DFT results

Experiment gives Al2O3 (R-3c) a volume of 8.47 Å³/atom (diffraction). DFT-r2SCAN gives corundum (alumina) a volume per atom of 8.5 Å^3/atom. r²SCAN+rVV10 predicts that MgTeO₄ (space group Cmmm) has a volume per atom of 11.0 Å^3/atom. DFT-r2SCAN gives HfRh₃B₄ (space group P6₃/m) a volume per atom of 10.7 Å^3/atom. DFT-r2SCAN gives Pr₂Ni₂In (space group P4/mbm) a volume per atom of 22.0 Å^3/atom. DFT-r2SCAN predicts that NaBaPO₄ (space group P3m1) has a volume per atom of 14.1 Å^3/atom. DFT-r2SCAN gives Cu₂Cd Laves phase (space group P6₃/mmc) a volume per atom of 14.3 Å^3/atom. Experiment gives BaNiO3 (P63/mmc) a volume of 13.20 Å³/atom (diffraction). r²SCAN+U gives hexagonal perovskite barium nickelate a volume per atom of 13.2 Å^3/atom. DFT-r2SCAN gives ReGa₄ (space group Im3̄m) (non-spin-polarized) a volume per atom of 19.0 Å^3/atom. r²SCAN+rVV10 predicts that Pb₅Cr₂V₂O₁₆ (space group C2) (non-spin-polarized) has a volume per atom of 15.2 Å^3/atom. r²SCAN+rVV10 gives Ca2BiI (space group P63/mmc) a volume per atom of 35.2 Å^3/atom. DFT-r2SCAN predicts that MnAlSi (space group Fdd2) has a volume per atom of 12.4 Å^3/atom. r²SCAN+D4 gives 1T-hafnium disulfide (space group P3̄m1) a volume per atom of 22.8 Å^3/atom.